formula; space group; case; lab value; functional; remark; maximum zone-center phonon frequency (no LO-TO splitting) [1/cm]
rutile-type BeF₂; -; -; -; DFT-PBEsol; without LO-TO splitting; 717
HfZrSe₄; -; 2D sheet, uniaxially strained by +1% along a shortest lattice vector; -; PET-MAD-S 1.6 (machine-learned potential); without LO-TO splitting; 242
trigonal ZrS₂; P3̄m1, no. 164; -; highest zone-centre phonon = 335 cm⁻¹ (Raman at room temperature); DFT (LDA); without LO-TO splitting; 334
orthorhombic In₅P₃As₂; Imm2, no. 44; -; -; PET-OMAD-S+D3(BJ) (machine-learned potential); without LO-TO splitting; 342
2H delafossite CuAlO₂; -; -; CuAlO2 (delafossite 3R, R-3m): highest zone-centre phonon = 773 cm⁻¹ (powder, 300 K, Raman spectroscopy); MACE-MPA-0 (machine-learned potential); without LO-TO splitting; 757
hexagonal AlCu; P6̄m2, no. 187; -; -; PET-MAD-S 1.6 (machine-learned potential); without LO-TO splitting; 313
cubic Na₃SbSe₄; -; +2.4% (001) biaxial strain, out-of-plane dimension fixed; -; DFT-PBE; without LO-TO splitting; 240
chalcopyrite ZnSnAs₂; I4̄2d, no. 122; 1.5 GPa; -; DFT-PBE; without LO-TO splitting; 235
orthorhombic SnHfO₄; Cmmm, no. 65; lattice fixed to that of SnGeO₄; -; DFT-PBEsol; without LO-TO splitting; 937
tetragonal TiTaRu₂; P4/mmm, no. 123; -; -; DFT-r2SCAN; without LO-TO splitting; 277
wurtzite GaAs; P6₃mc, no. 186; -1.5% axial strain in the [112̄0] direction; GaAs (P63mc): highest zone-centre phonon = 267 cm⁻¹ (nanostructure, Raman scattering at room temperature); GFN1-xTB (tight binding); without LO-TO splitting; 222
monoclinic In₂Y₃Al₃N₈; Pm, no. 6; -; -; PET-OMat-S (machine-learned potential); without LO-TO splitting; 689
tetragonal TaVFe₂; P4/mmm, no. 123; -; -; PET-OMat-S (machine-learned potential); without LO-TO splitting; 290
rhombohedral Bi₂Te₃; R3̄m, no. 166; (0001) plane strained biaxially by -1.6%; unstrained Bi2Te3 (R-3m): highest zone-centre phonon = 134 cm⁻¹ (single crystal, 298 K, A1g Raman mode, bulk, Raman spectroscopy); GFN1-xTB (tight binding); without LO-TO splitting; 181
orthorhombic SnSi₇; Amm2, no. 38; -; -; CHGNet 0.3.0 (machine-learned potential); without LO-TO splitting; 373
hexagonal Al₂SeS; P6̄m2, no. 187; -3.6% (0001) biaxial strain, out-of-plane dimension fixed; -; PBE+D3(BJ); without LO-TO splitting; 510